First-principles data

AgCu5Sn2 in Pmm2, +1.6% biaxial strain in the (001) plane
functional: DFT-PBEsol
remark: doubtful: the k-mesh, or the interpolation on it, may be too coarse
E_strained − E_unstrained: 3.445 meV per atom

monoclinic selenium in P21/c, #14, -1% isotropic strain within the (001) plane
functional: HSE06@PBE
theoretical Eg: 1.93 eV
experimental value: unstrained Se (β, P21/c): band gap = 1.74 eV

ordered Sn0.5GeSi1.5N4 in Pm, #6, ε_[001] = -1%, uniaxial
functional: DFT-PBE
lattice parameter along the a axis: 7.931 Å
unit cell dimension b: 3.071 Å
unit-cell edge length c: 7.989 Å
density ρ: 4.488 g/cc
mean NN distance: 1.784 Å
minimum distance from Ge to its nearest neighbors: 1.822 Å

MoPt2-type VPt2 in Immm, #71, +1.2% isotropic strain within the (100) plane
functional: DFT-r2SCAN
density of electronic states g(E) within roughly 0.2 eV on either side of the Fermi level: 0.645 states/eV per atom
average Fermi velocity: 5.024 10⁵ m/s
E_strained − E_unstrained: 6.626 meV per atom
average in-plane stress (tensile positive): 6.205 GPa

gallium(III) arsenide (GaAs) in P63/mmc, #194
functional: DFT-PBE
volume per atom: 19.9 A^3/atom
experimental value: GaAs (F-43m): volume = 22.59 Å³/atom (diffraction)

HfTiNiSi2 in I-4m2, #119
functional: DFT (LDA)
theoretical Eg: 0.00 eV

CdSnN2 in R3m
functional: rev-vdW-DF2
theoretical Eg: 0.00 eV

barium hydride bromide (BaHBr) in P4/nmm, #129, same cell size and shape as BaFBr
functional: DFT-PBE
mean NN distance: 2.936 Å
⟨dNN⟩ (H site, 4-fold coordination): 2.701 Å

Ge6Si5C in P3m1
functional: rSCAN
remark: doubtful: the cell isn't fully relaxed
density of electronic states g(E) within roughly 0.4 eV on either side of the Fermi level: 0.073 states/eV per atom

Ba2SrTi3O9 in Cmmm, +2.4% uniaxial strain along [100]
functional: MACE-MPA-0 (machine-learned potential)
E_strained − E_unstrained: 5.940 meV per atom
stress along the uniaxial loading direction (positive for tension): 6.088 GPa

ordered Mg0.25Cd0.25Zn0.5O in Pm, #6, (100) plane strained biaxially by +3%, remaining dimensions unchanged
functional: DFT-PBE
remark: doubtful
hole eff. mass (directional harmonic avg.): 0.450 m_0

Mn3PtN in R-3m, #166, external pressure of 8 GPa
functional: DFT-PBEsol
magnetization M: 0.00 Bohr magnetons per atom

SnSi4C5 in R3m, +1.5% biaxial strain in the (10-10) plane, other dimensions held
functional: DFT-PBEsol
electron effective mass m*: 0.37 m_0

Mg4Se3Te in P3m1, +1.6% uniaxial strain along [1-100], other dimensions held
functional: GW (G₀W₀@PBEsol)
theoretical Eg: 2.84 eV

TiCo6Ge6 in P6/mmm, #191
functional: DFT-PBEsol
density of electronic states g(E) within roughly 0.4 eV on either side of the Fermi level: 0.774 states/eV per atom

ordered Sn0.5Ge0.25Si0.25O2 in Cmm2, #35, (010) plane strained biaxially by +3%, remaining dimensions unchanged
functional: MACE-MPA-0 (machine-learned potential)
remark: without LO-TO splitting
highest-frequency Γ mode without LO–TO splitting: 743 cm^-1

PbSnSeTe in R3m, #160, -2.4% isotropic strain within the (0001) plane
functional: PET-OMat-S (machine-learned potential)
E_strained − E_unstrained: 6.040 meV per atom
average in-plane stress (tensile positive): -1.231 GPa

Si3GeSn2 in F222
functional: DFT-PBE
theoretical Eg: 0.00 eV

In2NAs in Cm, #8
functional: DFT-PBEsol
volume per atom: 21.1 A^3/atom

Cr2PtSe2Te4 in P3m1, #156, +3% isotropic strain within the (0001) plane
functional: rev-vdW-DF2
volume per atom: 24.4 A^3/atom

Hf4Zr3N7 in R-3m, #166
functional: MACE-MPA-0 (machine-learned potential)
B0: 264 GPa

ordered Sn0.25Ge0.5Si0.25O2 in C2, #5
functional: DFT-PBEsol
theoretical Eg: 2.91 eV

K2TaVO6 in P4/mmm, #123, same cell size and shape as K2TaNbO6
functional: DFT-PBEsol
mean NN distance: 2.124 Å
⟨dNN⟩ (V site, 6-fold coordination): 1.971 Å

GeSb2S4 in R-3m, #166, same cell size and shape as GeSb2Se4
functional: DFT (LDA)
remark: doubtful
density of electronic states g(E) within roughly 0.2 eV on either side of the Fermi level: 0.452 states/eV per atom